Simulation summary

Task: estimate the r2SCAN+D3(BJ) result for 1T-VTe2 (space group P-3m1) (no spin).
Answer: volume 24.9 Å³/atom
Experimentally, VTe2 (C2/m) has a volume of 24.47 Å³/atom (diffraction).

Task: estimate the r2SCAN+D3(BJ) result for C7H7ClN2O (space group P-1).
Answer: computed minimum vertical band gap 3.015 eV

Task: estimate the HSE result for Mn1 Ni2 Ta1 (space group P4/mmm) (remark: doubtful: it includes the strain energy of another functional's geometry).
Answer: formation energy 0.01 eV per atom

Task: estimate the GGA-PBEsol result for Ge1 Ru2 Si1 Y1 (space group I4mm).
Answer: formation energy -0.80 eV per atom

Q: What does r²SCAN give for Ag1 Ca1 Ga3 (space group I-4m2)?
A: The C33 is 117.2 GPa, the C44 is 29.64 GPa, the ν_H is 0.310, the longitudinal wave velocity of the polycrystalline aggregate is 4.192 km/s, the isotropic aggregate V_S is 2.198 km/s and the Debye temperature from elastic constants is 270.2 K.

Task: estimate the r²SCAN result for Ga1 Y4 Zn3 (space group R-3m).
Answer: a-axis lattice constant 5.039 Å, lattice parameter c 24.74 Å, ρ 5.689 g/cm³, ⟨d_NN⟩ 3.060 Å, smallest first-neighbour distance of yttrium 3.033 Å and maximum first-shell bond length around yttrium 3.155 Å

Task: estimate the r²SCAN result for Co4 N12 P6 S1 (space group I-43m) (remark: not the ground state).
Answer: electron effective mass m* 2.09 m_e

Task: estimate the r²SCAN result for Bi2 O2 Se3 Sr2 (space group C2/m) (-1.5% biaxial strain in the (001) plane).
Answer: volume 24.3 Å³/atom
As measured, unstrained Bi2 O2 Se3 Sr2 (P21/c) has a volume of 24.33 Å³/atom (295 K, diffraction).

Q: What does r2SCAN+D4 give for C8H4N2 (space group P21/c) (remark: doubtful)?
A: The directional harmonic mean hole mass ⟨1/m_h*⟩⁻¹ is 2.287 m_e.

Task: estimate the GGA-PBEsol result for Br3 Cd1 In1 (space group Pnma).
Answer: volume 28.9 Å³/atom

Q: What does r2SCAN+D3(BJ)-ATM give for Sr5Cd (space group P4/mmm)?
A: The computed VBM–CBM gap is 0.00 eV.

Q: What does HSE give for Li2 S1 Se2 Si1 (space group Cmc21)?
A: The volume is 21.7 Å³/atom.